Compound  Symmetry  System  Method  Result  measured
orthorhombic BaSb2O4  C222_1  -  r2SCAN+rVV10  calculated band gap 1.94 eV  -
monoclinic KMnPdBr5  P2_1/m  -  r2SCAN+U+rVV10  formation energy -1.08 eV per atom  -
MnPd3O6  Cmmm  -  PBEsol+DMFT at 600 K, paramagnetic  largest instantaneous local moment along one axis by DMFT 4.84 μB; paramagnet's largest lasting local moment along one axis by DMFT 4.8 μB; gap of the paramagnet by DMFT 0.6 eV  -
monoclinic Sr2MgP2  P2_1/c  -  r2SCAN+rVV10  volume 26.2 Å³ per atom  -
Be2BO2(BO3)  Ima2  -  r2SCAN meta-GGA  density 2.62 g/cm³; cohesive energy 6.55 eV/atom  -
monoclinic CsFeF3  C2/c  double counting: following, kelvin: 600  PBEsol+DMFT at 600 K, paramagnetic  paramagnet's gap by DMFT 5.1 eV; paramagnet's largest lasting local moment along one axis by DMFT 3.9 μB; largest instantaneous local moment along one axis by DMFT 3.93 μB  -
Cu3Au-type TaIr3(1 1 1) surface  -  -  r2SCAN meta-GGA  surface energy 2.92 J/m²  -
tetragonal TiFe5Si2  P4/mmm  -  r2SCAN meta-GGA  density 7.28 g/cm³; energy above competing phases 63 meV/atom; cohesive energy 4.97 eV/atom; states at Fermi level 0.44 per eV per atom  -
tetragonal Tl2O  P4_2/nmc  -  HSE06 hybrid DFT  calculated band gap 0.71 eV  -
tetragonal CrSe  P4/nmm  -  r2SCAN meta-GGA  largest atomic moment 3.41 μB; magnetisation 0.00 T; size of the spin polarisation at Fermi level 0.0 %; lead of parallel spins over the best other order -108 meV per magnetic atom  CrSe (P63/mmc): ordered moment = 2.9 μB (powder, for Cr, in the basal plane, neutron diffraction)
tetragonal LiCr2H6  P4_2/mnm  -  r2SCAN meta-GGA  net magnetic moment 0.00 μB per atom  -
monoclinic ZnIn2P2  Cm  -  r2SCAN+rVV10  net magnetic moment 0.00 μB per atom  -
hexagonal Lu3PdAg2Al3  P-62m  -  r2SCAN meta-GGA  volume 19.8 Å³ per atom  -
triclinic Cs2Pa(O2)F5  P1  -  r2SCAN+rVV10  net magnetic moment 0.00 μB per atom  -
cubic KPdF3  Pm-3m  -  HSE06 hybrid DFT  formation energy -2.03 eV per atom  -
orthorhombic KAs  P2_12_12_1  -  r2SCAN meta-GGA  volume 31.4 Å³ per atom  volume = 31.13 Å³/atom (293 K, diffraction)